* palladium disulfide (P3̄m1, no. 164): GGA-PBE (remark: doubtful: it includes the strain energy of another functional's geometry) total-energy difference E − E_Pbca 73.12 meV/atom
* WMoO₆ (P2₁/m, no. 11), -1.5% biaxial strain in the (001) plane, other dimensions held: SevenNet-0 (machine-learned potential) strain energy 7.139 meV/atom, average of the two in-plane principal stresses (tension taken as positive) -5.530 GPa
* SnHgSe₂, ultrathin sheet: GGA-PBE density of electronic states g(E) within roughly 0.2 eV on either side of the Fermi level 0.387 states/eV per atom
* FeSi-type cobalt monosilicide: GGA-PBE V/N 11 Å3/atom
* HfNb₂O₆ (C222, no. 21): GGA-PBE density ρ 3.550 g/cc, mean NN distance 1.916 Å, a 5.786 Å, b lattice parameter 10.68 Å, unit-cell edge length c 6.971 Å, mean distance d_avg of the 4 nearest atoms from the Nb site 1.910 Å
* Sc5VN6 (P-3m1): PET-OMat-S (machine-learned potential) lowest zone-center optical phonon frequency (negative if imaginary) 109.8 cm-1
* zirconium titanate (P4̄m2, no. 115): HSE calculated lowest direct bandgap 3.906 eV; vs experimental value: ZrTiO4 (alloy, Pbcn): band gap = 3.65 eV (diffuse reflectance at room temperature)
* Cd₂SSe (P4/mmm, no. 123): SevenNet-l3i5 (machine-learned potential) V/N 22 Å3/atom
* trigonal tellurium: PBE+D3 compression modulus 30 GPa; vs experimental value: bulk modulus = 23.3 GPa (298 K)
* ZnH₂O₂, ultrathin sheet: GGA-PBEsol conduction band minimum below the vacuum level 1.5 eV
* BaSrNb2O6 (P4/mmm): GGA-PBEsol E_f -3.0 eV/atom
* Li₂Ga (Cmcm, no. 63), +0.5% biaxial strain in the (010) plane: r²SCAN (remark: doubtful) V/N 15 Å3/atom; vs experimental value: unstrained Li2Ga (Cmcm): volume = 15.83 Å³/atom (diffraction)
* ScBSe₃ (I4̄m2, no. 119): GGA-PBE density of electronic states g(E) within roughly 0.2 eV on either side of the Fermi level 0.244 states/eV per atom
* MoAl12 (Im-3): PET-OMat-S (machine-learned potential) E_f -0.1 eV/atom
* Ga₂Al₃Sb₅ (Imm2, no. 44), -2.25% biaxial strain in the (100) plane, other dimensions held: rSCAN (remark: doubtful) electron effective mass m* 0.17 m0
* BiLaO₃ (R3c, no. 161): PET-OMat-S (machine-learned potential) V/N 18 Å3/atom
* Ir₂Ni₂SiGe₃ (Pm, no. 6): GGA-PBEsol V/N 14 Å3/atom
* B4 magnesium monoxide, +0.8% uniaxial strain along [11-20]: HSE06@PBE calculated electronic band gap 5.0 eV; vs experimental value: unstrained MgO (Fm-3m): band gap = 7.8 eV (direct)
* FeCoNi2 (Pmma), -1.6% biaxial strain in the (001) plane: GGA-PBEsol total magnetic moment per atom 1.3 μB/atom
* PbSi2Ge3 (C222), +3% biaxial strain in the (010) plane: GGA-PBE longest Pb–X distance (X = first-shell neighbor) 2.730 Å, strain component in the direction normal to (010) -2.429 %
* Sr₂NiTeO₆ (I4/m, no. 87): r²SCAN (remark: not the ground state) maximum atom-resolved spin moment 1.666 μB
* BaCaSb4 (Pm), -3% biaxial strain in the (100) plane: GGA-PBEsol V/N 30 Å3/atom
* Mo₃C₂ (Pnma, no. 62): r²SCAN (remark: doubtful: it includes the strain energy of another functional's geometry) E_f -0.1 eV/atom; vs experimental value: Mo3C2 (phase not stated): formation enthalpy = -64 kJ/mol
* Pb₂CGe (P3m1, no. 156): GGA-PBEsol E_f 1.1 eV/atom
* SrCaTi2O6 (I-42m), -3% biaxial strain in the (001) plane: GGA-PBEsol V/N 11 Å3/atom
* CdZnS2 (P63mc): WC orientationally averaged effective hole mass (harmonic average) 0.371 m0
* In₂Ag₃Sn₂ (C2/m, no. 12), +2.25% shear strain between [100] and [010]: PBE+SOC calculated electronic band gap 0.0 eV
* Sr2NbZrO6 (P4/mmm), at 12 GPa: GGA-PBEsol a 5.643 Å, unit-cell edge length c 3.991 Å, density ρ 5.950 g/cc, mean NN distance 2.143 Å, mean distance d_avg of the 6 nearest atoms from the Zr site 2.019 Å
* NbWS₄ (P6̄m2, no. 187): PBE+D3(BJ) (remark: without LO-TO splitting) ω_max(Γ) 419 cm-1
* YIn₄N₅ (C2/m, no. 12), on the lattice of YSc4N5: MACE-MPA-0 (machine-learned potential) lowest zone-center optical phonon frequency (negative if imaginary) 110.8 cm-1
* Cs₂AgCoF₆ (Fm3̄m, no. 225): GGA-PBEsol total magnetic moment per atom 0.4 μB/atom
* Si3As4 (P31c), -2.4% biaxial strain in the (0001) plane: GGA-PBEsol calculated lowest direct bandgap 0.326 eV